{"compound": "half-Heusler TiNiSi (110) surface", "system": "7.9 Å thick layer", "method": "DFT (PBE)", "electron affinity [eV]": 4.0}
{"compound": "orthorhombic Ti3CN2", "space_group": "Immm, orthorhombic", "system": "neutral vacancy on the titanium sublattice (V_Ti) (site 1 of 2), 30-atom supercell, referenced to the pure elements", "method": "SevenNet-0 (machine-learned potential)", "defect formation energy [eV]": 4.7}
{"compound": "CuPt-ordered InAlP2", "space_group": "R3m", "system": "(11-20) surface, 16.2 Å film", "method": "DFT (PBE)", "electron affinity [eV]": 4.1}
{"compound": "cubic LiZn (001) surface", "space_group": "Fd-3m, cubic", "system": "8.9 Å thick layer", "method": "DFT (LDA)", "surface energy [J/m2]": 1.1}
{"compound": "tetragonal SnGeO2", "space_group": "P4/nmm, tetragonal", "system": "neutral vacancy on the oxygen sublattice (V_O) (next to 4 Ge), simulation box of 32 atoms", "method": "rev-vdW-DF2", "mean outward shift of the defect site's first shell of neighbours [Å]": -0.004, "largest shift of a host atom [Å]": 0.059}
{"compound": "tetragonal Ba4Hf2Zr2S11O", "space_group": "I4/mmm, tetragonal", "method": "DFT (PBE)", "density [g/cm³]": 4.892, "mean distance to the nearest neighbour [Å]": 2.588, "lattice constant a [Å]": 10.08, "lattice constant c [Å]": 9.736, "mean distance from O to its 2 nearest neighbours [Å]": 2.011, "mean distance from S to its 2 nearest neighbours [Å]": 2.542}
{"compound": "tetragonal Ti3ZrO8", "space_group": "P-42m, tetragonal", "method": "DFT (PBEsol)", "calculated band gap [eV]": 2.4}
{"compound": "trigonal TaGeSi", "space_group": "P3212, trigonal", "system": "aluminum replacing silicon (Al_Si), 11.1% Al-doped", "method": "DFT (PBEsol)", "density of states within about 0.4 eV of the Fermi level [states/eV per atom]": 0.305}
{"compound": "tetragonal Sr2ZrTiO6", "space_group": "P4/m, tetragonal", "method": "DFT (PBEsol)", "bulk modulus [GPa]": 166}
{"compound": "hexagonal MoRu3", "space_group": "P63/mmc, hexagonal", "system": "neutral vacancy on the molybdenum sublattice (V_Mo), in the molybdenum-rich limit, using a cell of 24 atoms", "method": "PET-OMAD-S (machine-learned potential)", "defect formation energy [eV]": 4.0}
{"compound": "Fe3Ni", "space_group": "Fm-3m", "method": "DFT (PBEsol)", "longitudinal speed of sound in a polycrystal [km/s]": 6.058, "transverse speed of sound in a polycrystal [km/s]": 3.068, "elastic Debye temperature [K]": 458.9}
{"compound": "hexagonal NbWS4", "space_group": "P-6m2, hexagonal", "system": "antimony replacing sulfur (Sb_S) (next to 3 W), 1-in-16 replacement", "method": "DFT (PBE)", "remark": "doubtful: it includes the strain energy of another functional's geometry", "substitution energy [eV]": 2.7}
{"compound": "TiPtSe3Te", "space_group": "Pm", "system": "sheet, 1 layer", "method": "rev-vdW-DF2", "remark": "doubtful", "work function [eV]": 5.0}
{"compound": "trigonal Zr3TiRe8", "space_group": "P3m1, trigonal", "method": "DFT (r2SCAN)", "volume [Å³/atom]": 17}
{"compound": "orthorhombic MnFe2 (001) surface", "space_group": "Fmmm, orthorhombic", "system": "6.0 Å thick layer", "method": "DFT (PBE)", "mean distance to the nearest neighbour [Å]": 2.407, "distance between the film's outermost nuclei [Å]": 3.920, "shortest distance between two atoms [Å]": 2.407}
{"compound": "tetragonal LaPtGe (110) surface", "space_group": "I41md, tetragonal", "system": "4.6 Å thick layer", "method": "DFT (r2SCAN)", "calculated band gap [eV]": 0.0, "lab value": "bulk LaPtGe (I41md): band gap 0 eV (a metal, no gap)"}